{"compound": "ordered Sc0.5In0.5N", "space_group": "R-3m, no. 166", "method": "DFT (PBEsol)", "computed electronic band gap [eV]": 0.98}
{"compound": "B2 MnNi", "experiment": "volume 13.23 Å³/atom (diffraction)", "method": "DFT (PBE)", "cell volume per atom [Å3/atom]": 12.5}
{"compound": "Cd2SbCl", "space_group": "R3m, no. 160", "method": "PBE+D3(BJ)", "remark": "doubtful", "length of lattice vector c [Å]": 20.40}
{"compound": "Ni3Ga9Si", "space_group": "P6_3/mmc, no. 194", "method": "DFT (PBE)", "magnetization M [μ_B/atom]": 0.00}
{"compound": "ordered Mg0.75Zn0.25O", "space_group": "Cmmm, no. 65", "method": "WC", "computed electronic band gap [eV]": 3.35}
{"compound": "EuSnN2", "space_group": "P3m1, no. 156", "system": "(0001)-plane biaxial strain: +1.6%", "method": "DFT (PBE)", "strain component in the direction normal to (0001) [%]": -1.993}
{"compound": "ZrPtGe", "space_group": "F-43m, no. 216", "method": "DFT (LDA)", "remark": "doubtful: it includes the strain energy of another functional's geometry", "formation energy per atom [eV atom⁻¹]": -1.02}
{"compound": "AgCuSn", "space_group": "P3m1, no. 156", "method": "r2SCAN+rVV10", "N(E) within ~0.2 eV of EF [states/eV per atom]": 0.311}
{"compound": "Si11C", "space_group": "Pm, no. 6", "system": "(001)-plane biaxial strain: +0.5%", "method": "Tersoff (force field)", "E_strain [meV atom⁻¹]": 0.584, "mean in-plane stress (negative in compression) [GPa]": 1.079}
{"compound": "Ti2VWSi8", "space_group": "C222", "method": "PET-MAD-S 1.6 (machine-learned potential)", "Voigt–Reuss–Hill shear modulus [GPa]": 134.2, "Young's modulus (Voigt–Reuss–Hill average) [GPa]": 314.7, "Poisson's ratio νH in the Hill approximation": 0.173, "longitudinal sound speed in the polycrystalline material [km/s]": 7.663, "isotropic aggregate VS [km/s]": 4.819, "Debye temperature derived from elastic moduli [K]": 666.6}
{"compound": "RuCo3Si4", "space_group": "R3", "system": "+1.5% shear strain between [0001] and [1-100]", "method": "PET-OMat-S (machine-learned potential)", "E_strain [meV atom⁻¹]": 0.831, "shear stress σs [GPa]": 1.567}
{"compound": "ordered Hf0.25Zr0.75O2", "space_group": "P-42m, no. 111", "system": "(001)-plane biaxial strain: +2%", "method": "DFT (LDA)", "cell volume per atom [Å3/atom]": 11.0}